crystal, symmetry, case, observed, method, remark, result
In2GaN3, No. 164, (0001) in-plane biaxial strain of +1%, -, PBEsol, -, lattice constant a 3.221 Å; lattice constant c 7.803 Å; density 8.085 g/cm³; mean distance to the nearest neighbour 2.246 Å; shortest distance from N to its first shell of neighbours 2.190 Å; longest distance from N to its first shell of neighbours 2.320 Å
B2 RuAl, No. 221, -, -, PET-MAD-S 1.6 (machine-learned potential), without LO-TO splitting, highest zone-center phonon frequency 320 cm-1
ZrPd2Cu, No. 139, in the ZrPd2Au lattice, -, HSE06, -, density of states within about 0.2 eV of the Fermi level 0.354 states/eV per atom; mean Fermi velocity 5.905 10⁵ m/s
Ra2LaSbO6, No. 148, -, -, optB88-vdW, -, theoretical smallest direct gap 3.721 eV
ordered In0.75Al0.25N, No. 215, -, -, PET-MAD-S 1.6 (machine-learned potential), -, volume 14.1 Å³/atom
AgZnPO4, I-4, +1.6% biaxial strain in the (001) plane, -, PBEsol+U, without LO-TO splitting, highest zone-center phonon frequency 992 cm-1
V4MnOs5, No. 38, -, -, r2SCAN, -, volume 13.4 Å³/atom
RbY2TlSe4, No. 187, -, -, vdW-DF-C09, doubtful: it includes the strain energy of another functional's geometry, formation energy -1.70 eV/atom
ordered CsPbBr0.5Cl2.5, No. 8, -, -, r2SCAN+rVV10, -, volume 33.7 Å³/atom
ordered Ba0.5Ca0.5AgTeF, No. 99, under an applied pressure of 2 GPa, -, PBEsol, -, theoretical smallest direct gap 1.432 eV
Cu3Ni3Sn2, No. 69, (100) in-plane biaxial strain of -1.5%, -, r2SCAN, -, longest distance from Cu to its first shell of neighbours 2.659 Å; strain normal to the (100) plane 1.912 %
Ag2Cu2TiTe4, No. 121, (001) in-plane biaxial strain of -0.75%, -, HSE06, -, lowest optical phonon at the zone centre (negative if imaginary) 43.40 cm⁻¹
1T-TiSe2, -, +2.4% uniaxial deformation along [1-100], -, HSE06+D3(BJ), -, density of states within about 0.2 eV of the Fermi level 0.085 states/eV per atom
Ag2Al2SSe3, C2, -, -, r2SCAN, -, density 4.723 g/cm³; mean distance to the nearest neighbour 2.385 Å; lattice constant a 12.23 Å; lattice constant b 5.986 Å; lattice constant c 5.880 Å; β of the conventional cell 118.3 °
In2O3, P63/mmc, -, In2O3 (R-3c): volume 12.61 Å³/atom (diffraction), BLYP, -, volume 14.8 Å³/atom
Al4AsSb3, Amm2, -, -, DD-RSH-CAM, -, theoretical smallest direct gap 1.026 eV